Computed values

InTiS₂ (space group P6₃/mmc) / r2SCAN meta-GGA / current spin polarisation (positive for majority spin): 0.00 % / smallest principal value of the plasma frequency tensor: 2.26 eV / max. eigenvalue of the ωp tensor: 5.07 eV / ρλ product: 16.2 10⁻¹⁶ Ω m² / resistivity times electron mean free path along the axis where the product is smallest: 12.3 10⁻¹⁶ Ω m² / ρλ figure of merit along the least favorable axis: 45.4 10⁻¹⁶ Ω m²
MgAl2Ta2O9 (space group Cc), (11-1) surface / r2SCAN meta-GGA / γ_surf: 1.54 J/m^2
La₄NdRu₄As₂P₂O₆ (space group I4mm) / r2SCAN meta-GGA / formation energy from the elements: -2.35 eV/atom
Cu₄AlSi (space group Amm2) / r2SCAN meta-GGA / mass per unit volume: 7.12 g/cm3 / energy relative to the most stable decomposition products: 40 meV per atom / atomisation energy per atom: 4.09 eV/atom / electronic DOS g(EF): 0.15 per eV per atom
Cs2HgZn2GeTe6 (space group C2/c) / r2SCAN meta-GGA / shear elastic modulus: 9 GPa / Young's modulus of elasticity: 24 GPa
(NH₄)₃Pb₃BiTe₄F₄ (space group P3m1) / HSE06 hybrid DFT / calculated energy band gap: 1.10 eV
TlCu₂SbSe₄ (space group P3₁21) / r2SCAN+rVV10 / shear elastic modulus: 19 GPa / Young's modulus of elasticity: 50 GPa
Li₂Ga (space group Cmcm) / r2SCAN meta-GGA / V/N: 15.4 Å^3/atom [experimental value: volume = 15.83 Å³/atom (diffraction)]
GaAl₂Si₂As₃ (space group R3m) / TASK / excess of the minimum direct energy gap over Eg (DFT, TASK functional): 0.41 eV
BaAg₈ (space group Cmmm) / r2SCAN meta-GGA / magnetic moment per atom: 0.00 Bohr magnetons per atom
NaCa₂C₆S₂ (space group P2₁/m) / r2SCAN meta-GGA / electrical resistivity of a square nanowire 8 nm wide at 300 K (r2SCAN, with any SOC correction): 18.4 μΩ-cm / Drude momentum relaxation time of electrons at 300 K in r2SCAN, with any spin-orbit coupling correction included: 46.1 fs / phonon-limited electrical resistivity at 77 K from the Ziman formula: 0.57 μΩ-cm / Drude plasma frequency from r2SCAN, SOC-corrected where applicable: 3.45 eV / (1/ρ)(dρ/dT) of the phonon-limited resistivity at 300 K in r2SCAN with any SOC correction: 0.731 % per K / r2SCAN electrical resistivity anisotropy ratio (max/min, including any SOC correction): 133.94
KIrO₂ (space group P6₃/mmc) / r2SCAN meta-GGA / V/N: 12.9 Å^3/atom
K2NaSbSeS3 (space group Cm) / r2SCAN+rVV10 / magnetic moment per atom: 0.00 Bohr magnetons per atom
KAlO₂ (space group Pna2₁), temperature: 300 / DFT (PBEsol) / lattice thermal conductivity along the most conductive direction at 300 K from the Boltzmann transport equation with PBEsol: 2.55 W m-1 K-1 / average lattice thermal conductivity of the isotopically pure crystal at 300 K (BTE, PBEsol): 2.30 W m-1 K-1 / four-phonon scattering fraction for heat-carrying phonons at 300 K (BTE, PBEsol): 21.3 % / phonon mean free path at 50% cumulative lattice thermal conductivity at 300 K (BTE, PBEsol): 2.2 nm / lattice thermal conductivity along the a axis at 300 K from the Boltzmann transport equation with the PBEsol functional: 2.05 W m-1 K-1 / b-axis lattice thermal conductivity κ_lat at 300 K (PBEsol, phonon BTE): 2.55 W m-1 K-1
dolomite-type BaTi(BO3)2 (space group R-3) / r2SCAN meta-GGA / calculated energy band gap: 2.91 eV
Zr₈Ta₃SbO₂₆(1 1 6) slab (space group C2) / r2SCAN meta-GGA / γ_surf: 1.41 J/m^2
Zr₉S₂ (space group P2₁/c) / r2SCAN meta-GGA / shear elastic modulus: 39 GPa / Young's modulus of elasticity: 105 GPa
hexagonal VB₂ / r2SCAN meta-GGA / magnetic moment per atom: 0.00 Bohr magnetons per atom
Cs₂GeICl₃ (space group Pnma) / DD-RSH-CAM with spin-orbit coupling / calculated DD-RSH-CAM minimum direct gap minus fundamental gap: 0.00 eV
Rb₂Te₂ (space group P-62m) / HSE06 hybrid DFT / calculated energy band gap: 1.20 eV
MgScZr₂N₄ (space group P4/mmm) / r2SCAN meta-GGA / V/N: 11.5 Å^3/atom
PbZrO₃ (space group Imma) / r2SCAN meta-GGA / calculated energy band gap: 2.56 eV
MgCd₃Sb₂As₆(1 -1 0) slab (space group P1) / r2SCAN+rVV10 / γ_surf: 0.61 J/m^2
Tl₂Pb₂Cu₂GeSiO₈ (space group P-1), temperature: 300 / HSE06 hybrid DFT / phonon thermal conductivity in the direction of highest conductivity at 300 K from HSE06 Boltzmann transport calculations: 0.64 W m-1 K-1 / mean phonon thermal conductivity κph at 300 K for isotopically pure material (Boltzmann transport, HSE06): 0.43 W m-1 K-1 / four-phonon scattering fraction for heat-carrying phonons at 300 K (BTE, HSE06): 29.9 % / cutoff MFP giving half of the total lattice thermal conductivity at 300 K by the BTE with the HSE06 hybrid functional: 4.1 nm / κL along a at 300 K (HSE06, BTE): 0.48 W m-1 K-1 / κph,b (300 K, HSE06 BTE): 0.40 W m-1 K-1